DFT results

- rock-salt RbBr [Fm-3m]: DFT (r2SCAN) melting point 842.4 K [measured: melting point = 965 K]
- sodium iodide (NaI) [Fm3̄m], under an applied pressure of 1 GPa: DFT (r2SCAN) melting point 1137 K [measured: NaI (Fm-3m) at ambient pressure: melting point = 662 °C, or 935 K]
- α-lithia, under an applied pressure of 8 GPa: DFT (r2SCAN) melting point 1851 K [measured: Li2O (antifluorite, Fm-3m) at ambient pressure: melting point = 1427 °C]
- rutile magnesium fluoride, under an applied pressure of 10 GPa: DFT (r2SCAN) (remark: doubtful) melting point 1896 K [measured: MgF2 (tetragonal, P42/mnm) at ambient pressure: melting point = 1261 °C]
- chalcopyrite AgInSe2 [I-42d]: DFT (r2SCAN) melting point 1022 K [measured: melting point = 780 °C, or 1053 K]
- rhombohedral Sb [R-3m], at 4 GPa: DFT-PBEsol melting point 750.5 K [measured: Sb (trigonal, R-3m) at ambient pressure: melting point = 903.78 K]
- CsCl-type cesium bromide, under an applied pressure of 1 GPa: DFT (r2SCAN) melting point 1187 K [measured: CsBr (simple cubic, Pm-3m) at ambient pressure: melting point = 636 °C]
- table salt (NaCl), under an applied pressure of 2 GPa: DFT (r2SCAN) melting point 1433 K [measured: NaCl (Fm-3m) at ambient pressure: melting point = 801 °C (approximate)]
- dicalcium silicide (Ca₂Si) [Fm3̄m]: DFT (r2SCAN) melting point 1461 K
- chalcopyrite copper gallium disulfide: DFT-PBEsol melting point 1330 K [measured: melting point = 1513 K (differential thermal analysis)]
- B2 RhAl [Pm-3m]: DFT (r2SCAN) melting point 2656 K, Poisson's ratio (Voigt–Reuss–Hill average) 0.288, polycrystalline longitudinal elastic wave velocity vl 6.621 km/s, isotropic aggregate VS 3.609 km/s, Debye temperature ΘD from the average sound velocity 507.2 K [measured: melting point = 2333 K (phase-diagram study by thermal analysis)]
- rock-salt NaF [Fm-3m]: DFT (r2SCAN) melting point 1283 K [measured: melting point = 996 °C (villiaumite)]
- galena (PbS) [Fm-3m]: DFT-PBEsol melting point 1321 K [measured: melting point = 1114 °C (maximum melting point)]
- antifluorite Mg2Sn [Fm-3m], at 3 GPa: DFT (r2SCAN) melting point 1103 K [measured: Mg2Sn (Fm-3m) at ambient pressure: melting point = 1051 K]
- matlockite (PbFCl), under an applied pressure of 2 GPa: DFT (r2SCAN) melting point 1066 K [measured: PbFCl (P4/nmm) at ambient pressure: melting point = 606 °C]
- chalcopyrite zinc silicon arsenide: DFT-PBEsol melting point 1066 K [measured: melting point = 1369 K]
- B20 CoSi [P213], at 12 GPa: DFT (r2SCAN) melting point 2307 K [measured: CoSi (P213) at ambient pressure: melting point = 1733 K]
- rock-salt lead(II) selenide, under an applied pressure of 4 GPa: DFT (r2SCAN) melting point 1592 K [measured: PbSe (halite, Fm-3m) at ambient pressure: melting point = 1340 K]
- potassium chloride (KCl): DFT (r2SCAN) melting point 957.8 K [measured: melting point = 770 °C, or 1043 K (rock-salt)]
- rock-salt lithium bromide [Fm3̄m]: DFT (r2SCAN) melting point 711.0 K [measured: melting point = 825 K (cubic)]
- B1 lithium chloride: DFT (r2SCAN) melting point 829.0 K [measured: melting point = 614 °C, or 887 K (cubic)]
- rock-salt RbI [Fm-3m]: DFT (r2SCAN) melting point 826.2 K [measured: melting point = 929 K (cubic)]
- KI [Fm-3m], at 2 GPa: DFT (r2SCAN) melting point 1167 K [measured: KI (Fm-3m) at ambient pressure: melting point = 954 K (evaluated literature value)]
- cuprite dicopper oxide, under an applied pressure of 6 GPa: DFT-PBEsol melting point 917.0 K [measured: Cu2O (cuprite, Pn-3m) at ambient pressure: melting point = 1244 °C, or 1517 K]
- B20 RuGe [P2₁3]: DFT (r2SCAN) melting point 1580 K [measured: melting point = 1778 K (differential thermal analysis)]
- rock-salt strontium selenide: DFT (r2SCAN) melting point 2462 K [measured: melting point = 1873 K (phase diagram)]
- potassium telluride (K₂Te) [Fm3̄m]: DFT (r2SCAN) melting point 885.7 K [measured: melting point = 1193 K (differential thermal analysis)]
- rock-salt calcium sulphide [Fm3̄m], under an applied pressure of 6 GPa: DFT (r2SCAN) melting point 3533 K [measured: CaS (cubic, Fm-3m) at ambient pressure: melting point = 2525 °C, or 2798 K]